VTlH (space group Pmm2) was studied in DFT (r2SCAN), where its largest atomic moment equals 1.49 μB, its magnetisation equals 0.00 T and its size of the spin polarisation at Fermi level equals 2 %.
Within DFT (r2SCAN), CuZn2(PO4)2 (space group I4cm) is found to have a largest atomic moment of 0.69 μB, a magnetisation of 0.00 T and a lead of parallel spins over the best other order of -40 meV per magnetic atom.
Er2Fe14Co3 (space group R-3m) was studied in DFT (r2SCAN) (remark: 4f moments left out), where its largest atomic moment equals 2.96 μB, its magnetisation equals 1.89 T, its size of the spin polarisation at Fermi level equals 38 % and its lead of parallel spins over the best other order equals 134 meV per magnetic atom.
Within r2SCAN+U, Zn2CoF6 (space group P42/mnm) (remark: the magnetic order is undecided) is found to have a largest atomic moment of 2.64 μB, a magnetisation of 0.00 T and a lead of parallel spins over the best other order of 0.0 meV per magnetic atom.
Within DFT (r2SCAN), GeIrO4 (space group P-421m) is found to have a largest atomic moment of 0.25 μB, a magnetisation of 0.00 T and a lead of parallel spins over the best other order of -22 meV per magnetic atom.
NiZrF7 (space group Cc) was studied in r2SCAN+U+rVV10 (remark: the magnetic order is undecided), where its largest atomic moment equals 1.85 μB, its magnetisation equals 0.32 T and its lead of parallel spins over the best other order equals 1 meV per magnetic atom.
SrLa2MnO6 (space group P-1) was studied in r2SCAN+U, where its largest atomic moment equals 2.53 μB, its magnetisation equals 0.00 T and its lead of parallel spins over the best other order equals -17 meV per magnetic atom.
CaNbSe3 (space group R-3) was studied in r2SCAN+rVV10, where its largest atomic moment equals 0.76 μB, its magnetisation equals 0.09 T, its size of the spin polarisation at Fermi level equals 100 % and its lead of parallel spins over the best other order equals 13 meV per magnetic atom.
MnInSi (space group P21) was studied in DFT (r2SCAN), where its largest atomic moment equals 2.87 μB, its magnetisation equals 0.00 T, its size of the spin polarisation at Fermi level equals 0.00 % and its lead of parallel spins over the best other order equals -24 meV per magnetic atom.
Au2RuO5 (space group Cmmm) was studied in DFT (r2SCAN), where its largest atomic moment equals 0.49 μB, its magnetisation equals 0.00 T, its size of the spin polarisation at Fermi level equals 0.00 % and its lead of parallel spins over the best other order equals -28 meV per magnetic atom.
Mn2Au3Sb3 (space group Imm2) was studied in r2SCAN+rVV10, where its largest atomic moment equals 4.23 μB, its magnetisation equals 0.53 T, its size of the spin polarisation at Fermi level equals 36 % and its lead of parallel spins over the best other order equals 59 meV per magnetic atom.
Within r2SCAN+rVV10, LiMn2FeTe4 (space group I-42m) is found to have a largest atomic moment of 4.29 μB, a magnetisation of 0.25 T and a lead of parallel spins over the best other order of -238 meV per magnetic atom.
Nb5Ru4B (space group I4/mmm) was studied in DFT (r2SCAN) (remark: the magnetic order is undecided), where its largest atomic moment equals 0.15 μB, its magnetisation equals 0.02 T, its size of the spin polarisation at Fermi level equals 25 % and its lead of parallel spins over the best other order equals 3 meV per magnetic atom.
La6Cr6O17 (space group C2) was studied in r2SCAN+U, where its largest atomic moment equals 2.63 μB, its magnetisation equals 0.00 T and its lead of parallel spins over the best other order equals -127 meV per magnetic atom.
NaBaTaReO6 (space group F-43m) was studied in hybrid DFT (HSE06), where its largest atomic moment equals 1.37 μB, its magnetisation equals 0.00 T and its lead of parallel spins over the best other order equals -138 meV per magnetic atom.
NbTeF2 (space group Cmcm) was studied in r2SCAN+rVV10, where its largest atomic moment equals 0.50 μB, its magnetisation equals 0.00 T and its lead of parallel spins over the best other order equals -14 meV per magnetic atom.
CsCl-type CoBe was studied in DFT (r2SCAN) (remark: the magnetic order is undecided), where its largest atomic moment equals 0.51 μB, its magnetisation equals 0.31 T, its size of the spin polarisation at Fermi level equals 64 % and its lead of parallel spins over the best other order equals 3 meV per magnetic atom.
Th5Pt4Cd (space group Pbam) was studied in DFT (r2SCAN), where its largest atomic moment equals 0.10 μB, its magnetisation equals 0.03 T and its size of the spin polarisation at Fermi level equals 7 %.
Within DFT (r2SCAN), ZrNb3Fe4Sb4 (space group P-43m) is found to have a largest atomic moment of 0.87 μB, a magnetisation of 0.00 T, a size of the spin polarisation at Fermi level of 0.00 % and a lead of parallel spins over the best other order of -19 meV per magnetic atom.
Sr2FeRuO6 (space group P21/c) was studied in r2SCAN+U, where its largest atomic moment equals 3.92 μB, its magnetisation equals 0.00 T and its lead of parallel spins over the best other order equals -66 meV per magnetic atom.
Within r2SCANh, beta-Fe2O(PO4) (space group I41/amd) is found to have a largest atomic moment of 3.80 μB, a magnetisation of 0.00 T and a lead of parallel spins over the best other order of -57 meV per magnetic atom. In experiments on Fe2O(PO4) (Pnma), the ordered moment is 4.22 μB (for Fe, the larger of two iron sites, at 12.1 K).
Ni2IrO5 (space group P-1) was studied in r2SCAN+U, where its largest atomic moment equals 1.47 μB, its magnetisation equals 0.35 T, its size of the spin polarisation at Fermi level equals 46 % and its lead of parallel spins over the best other order equals 13 meV per magnetic atom.